Q: What does PBEsol give for a Zn-on-Al substitution in rhombohedral YAlO3 (No. 155) (1/8 substitution)?
A: The net spin moment of the cell is 1 μB and the largest spin moment on one atom is 0.082 μB.

Task: estimate the PBE result for zinc-blende InP (No. 216).
Answer: volume 26.5 Å³/atom
Experiment gives it a volume of 25.41 Å³/atom (diffraction).